Simulation summary

## Pb3S2Se (#139), I replacing Se, 1-in-5 replacement
MACE-MPA-0 (machine-learned potential) results
substitutional energy: 0.43 eV

## GaInS3 (#155), (10-10) surface, film 3.7 angstroms in thickness
HSE06@PBE results
ionization potential (IP): 7.08 eV

## alpha-cristobalite SiO2 (P41212), (001) surface, 7.0 Å film
Vashishta (force field) results
specific surface energy: 0.32 J/m2
observed: SiO2 (amorphous): mean surface energy = 0.26 J/m² (296 K, total surface energy (enthalpy), heat of solution)

## ordered In0.5Ga0.5S0.5Se0.5 (#160)
HSE06@PBE results
calculated band gap: 1.06 eV

## Ga4GeS8 (#12)
HSEsol results
calculated band gap: 1.41 eV

## O4TiW (#65), (010) surface, film 13.7 angstroms in thickness
PBE results
density of states within about 0.2 eV of the Fermi energy: 0.640 states/eV per atom

## TiTaNbC3 (I4mm)
r2SCAN results
lattice constant a: 3.137 Å
c: 13.29 Å

## L10 MnNi (#123), (110) surface, film 10.2 angstroms in thickness
PBE results
density of states within about 0.2 eV of the Fermi energy: 0.666 states/eV per atom
spin polarization ratio near the Fermi energy: -37.97 %
largest on-site spin moment: 3.757 μB

## BC5Hf3Ta3 (#8)
PET-OMAD-S (machine-learned potential) results
E_form: -0.85 eV per atom

## chalcopyrite MgSiN2 (I-42d), neutral Mg vacancy, 32-atom cell, from the pure elements
PBE results
remark: doubtful: it includes the strain energy of another functional's geometry
energy of formation: 5.64 eV

## PtAgCu3 (R3m), (11-20) surface, 6.8 Å film
PBE results
remark: doubtful
density of states within about 0.2 eV of the Fermi energy: 0.478 states/eV per atom

## GeN2OSi (#9)
SevenNet-l3i5 (machine-learned potential) results
volume: 13.1 A^3/atom

## Fe (#225)
MEAM (force field) results
volume: 11.8 A^3/atom
observed: Fe (Im-3m): volume = 11.84 Å³/atom (diffraction)

## NbSeSI2, sheet
PBEsol results
electron affinity: 3.81 eV

## NbSi6Ta2 (#21)
PBEsol results
density of states within about 0.4 eV of the Fermi energy: 0.315 states/eV per atom

## IrRu2NiGe2 (P-4m2), (001) surface, 12.5 Å film
PBEsol results
density of states within about 0.2 eV of the Fermi energy: 1.502 states/eV per atom

## CrN4Ti3 (#123), S replacing N (next to 1 Cr and 5 Ti), 1-in-16 replacement
r2SCAN results
lattice constant a: 3.033 Å
c: 8.502 Å
mean dopant–neighbour distance over the 6 closest atoms: 2.319 Å
change in average atomic volume: 3.956 %

## Pt3Ga7 (Im-3m), neutral Ga vacancy (7-fold site), 40-atom cell, Pt-rich
PET-OMAD-S (machine-learned potential) results
energy of formation: 0.80 eV

## SiGe (Pmma), (001) surface, 22.0 Å film, hydrogen-capped
PBE+rVV10L results
ionization potential (IP): 4.49 eV

## Al9BaFe2 (#191)
SCAN results
remark: doubtful
density of states within about 0.4 eV of the Fermi energy: 0.502 states/eV per atom

## Al3Co2Rh (#164)
PBE results
E_form: -0.74 eV per atom

## ordered HfS0.5Se0.75Te0.75 (#156)
PBE+D3(BJ) results
remark: doubtful
density of states within about 0.4 eV of the Fermi energy: 0.198 states/eV per atom

## ordered In0.5Ga1.5O3 (#8), neutral Ga vacancy (site 1 of 3), supercell size: 30 atoms
PBE results
total spin magnetic moment of the cell: 3 μB
largest on-site spin moment: 0.542 μB

## ZrTi2N3 (Immm)
PBE results
density of states within about 0.2 eV of the Fermi energy: 0.401 states/eV per atom

## SrCd2As2 (P-3m1), (0001) surface, 7.3 Å film
HSEsol results
electron affinity: 3.55 eV

## rock-salt YAs (Fm-3m), (001) surface, 17.2 Å film
r2SCAN results
specific surface energy: 0.74 J/m2

## MoNi3 (#59)
PBE results
density of states within about 0.2 eV of the Fermi energy: 0.751 states/eV per atom

## Ca4OSe3 (#221)
MACE-MPA-0 (machine-learned potential) results
volume: 23.9 A^3/atom

## ordered GaTe0.5Se0.5 (#160)
r2SCAN results
calculated band gap: 0.66 eV
observed: GaTe0.5Se0.5 (alloy, monoclinic, C2/m): band gap = 1.8 eV (nanostructure, photoluminescence)

## BN (P-6m2), sheet, 3 layers
HSE06 results
calculated band gap: 5.71 eV
observed: BN (P-6m2): optical gap = 5.83 eV (film, 1 layer, UV-vis absorption)

## CuP2 (#14), (001) surface, film 7.0 angstroms in thickness
PBE results
⟨d_NN⟩: 2.214 Å
film thickness (nucleus to nucleus): 5.910 Å
minimum distance between any two atoms: 2.150 Å

## Ge3SiSn2 (#156), neutral Ge vacancy (next to 1 Ge and 3 Si), relative to the pure elements, supercell of 24 atoms
LDA results
remark: doubtful: it includes the strain energy of another functional's geometry
energy of formation: 1.65 eV